Simulation summary

Crystal; Symmetry; Case; Theory; Remark; Result; experiment
tetragonal PtCsFrH₂; #123; -; DFT (PBEsol); -; formation energy -0.27 eV per atom; -
Li2GeTe3; Cm; Cm order; HSE12; -; computed band gap 0.95 eV; -
HfRu3C; Pm-3m; -; r2SCAN meta-GGA; -; density of states within about 0.2 eV of the Fermi level 0.270 states/eV per atom; -
MnCu2Zn; P4/mmm; -0.5% biaxial strain in the (001) plane; MACE-MPA-0 (machine-learned potential); doubtful: it relaxed to a cell whose proportions differ from the given one's by over 8%; "energy relative to the unstrained cell 0.046 meV/atom; mean in-plane stress, positive in tension -0.115 GPa"; -
orthorhombic Al₂AuIn₃Sb₆; #25; -; r2SCAN meta-GGA; -; "density 5.706 g/cm³; mean distance to the nearest neighbour 2.716 Å; lattice constant a 4.515 Å; lattice constant b 13.57 Å; lattice constant c 6.300 Å; mean distance from the Au site to its 4 nearest neighbours 2.674 Å"; -
Ti6Nb3FeRu2; Cmmm; -3% uniaxial strain along [100]; r2SCAN meta-GGA; -; "lattice constant a 4.177 Å; lattice constant b 13.14 Å; lattice constant c 6.845 Å; density 7.284 g/cm³; mean distance to the nearest neighbour 2.638 Å; shortest distance from Ru to its first shell of neighbours 2.579 Å"; -
orthorhombic Pt₄CoFe₅; #65; on the lattice of Fe5CoNi4; DFT (PBEsol); -; "mean distance to the nearest neighbour 2.429 Å; mean distance from the Pt site to its 12 nearest neighbours 2.494 Å"; -
Al6Si5; R-3c; +1% uniaxial strain along [0001]; MN12-SX; -; computed band gap 1.02 eV; -
orthorhombic CsPbI₃ (caesium lead triiodide); #63; +0.8% biaxial strain in the (001) plane; r2SCAN meta-GGA; -; volume 47.5 Å³ per atom; unstrained CsPbI3 (Pnma): volume 44.39 Å³/atom (293 K, diffraction)
rhombohedral CdFe₆Si; #166; no spin; LAK; -; density of states within about 0.2 eV of the Fermi level 1.524 states/eV per atom; -
LaCoPb6; P4/mmm; -; r2SCAN meta-GGA; -; density of states within about 0.2 eV of the Fermi level 0.740 states/eV per atom; -
InGa3Al2N6; C222; -3% biaxial strain in the (001) plane, other dimensions held; r2SCAN meta-GGA; -; "lowest optical phonon at the zone centre (negative if imaginary) 151.1 cm⁻¹; mean electronic relative permittivity 5.095; long-wavelength refractive index (mean over directions) 2.257"; -
TiS2; P63/mmc; -; vdW-DF2; -; "shear modulus (Hill average) 15.99 GPa; Young's modulus (Hill average) 42.07 GPa; energy relative to the C2/m structure 21.44 meV/atom; Poisson's ratio (Hill average) 0.315"; -
cubic PtLi₂Br₆; #225; -; rSCAN; doubtful: it includes the strain energy of another functional's geometry; formation energy -0.91 eV per atom; -
orthorhombic Au₇PtSc; #44; -; HSE06 hybrid DFT; -; computed band gap 0.00 eV; -
hexagonal VGe₂ (vanadium digermanide); #180; -; MS-PBEl; -; volume 14.4 Å³ per atom; -
trigonal In₉BiNi₅; #157; -; r2SCAN meta-GGA; -; volume 19.9 Å³ per atom; -
orthorhombic SnIn₂Au₆Sb; #25; -; MGGAC; -; density of states within about 0.2 eV of the Fermi level 0.360 states/eV per atom; -
monoclinic Al₄SiO₈; #12; -; DFT (PBEsol); -; electron effective mass 0.40 electron masses; -
WMn2; Fd-3m; -; r2SCAN meta-GGA; -; computed band gap 0.00 eV; -
rhombohedral BiFe₂NaO₆; #146; spins alternating (0001) planes; HSE06 hybrid DFT; -; magnetic moment 0.20 μB per atom; -
cubic CuTi₃; #221; on the lattice of Zr3Cu; LAK; -; "density of states within about 0.2 eV of the Fermi level 1.206 states/eV per atom; mean Fermi velocity 2.268 10⁵ m/s; spin polarisation near the Fermi level 0.90 %; largest spin moment on one atom 1.265 μB"; -
NiGa2S4; C2/m; -3% biaxial strain in the (001) plane; PBEsol+DMFT; -; "largest lasting moment of a d shell in the paramagnet 1.097 μB; largest instantaneous moment of a d shell 1.344 μB"; -
WInOBr4; C2/m; -; r2SCAN+rVV10; -; "lattice constant a 12.92 Å; lattice constant b 3.787 Å; lattice constant c 7.680 Å; density 5.894 g/cm³; mean distance to the nearest neighbour 2.446 Å; β of the conventional cell 108.1 °"; -
tetragonal Ag₈Ge; #139; -; optB88-vdW; -; formation energy 0.05 eV per atom; -
orthorhombic ZnMg₃CsPAs₂; #25; -1.5% biaxial strain in the (010) plane; r2SCAN meta-GGA; -; "hole mass (harmonic mean over directions) 0.443 m_e; median energy of the optical transitions 4.455 eV; energy relative to the unstrained cell 3.105 meV/atom; mean in-plane stress, positive in tension -1.284 GPa"; -
tetragonal AlGaZnS₄; #82; at 2 GPa; DFT (PBEsol); without LO-TO splitting; highest zone-center phonon 463 cm⁻¹; -
trigonal Al₃YB₂N₆; #156; at 10 GPa; HSE06@PBE; -; computed band gap 2.81 eV; -
Ta11W; Cmmm; +4.5% biaxial strain in the (001) plane; BEEF-vdW; -; density of states within about 0.4 eV of the Fermi level 1.274 states/eV per atom; -
triclinic C₂₀H₁₆; #2; at 3 GPa; HSE06+D3; doubtful: two programs disagree under rVV10; hole mass (harmonic mean over directions) 2.396 m_e; -
tetragonal Sn₃AgAu₄Sr₂; #115; -; DFT (PBEsol); -; lowest optical phonon at the zone centre (negative if imaginary) -29.43 cm⁻¹; -
tetragonal Ga₂Te₅ (digallium pentatelluride); #87; -; rMGGAC; -; computed smallest direct gap 2.097 eV; Ga2Te5 (I4/m): smallest direct gap 1.36 eV (film, optical absorption corrected for scattering)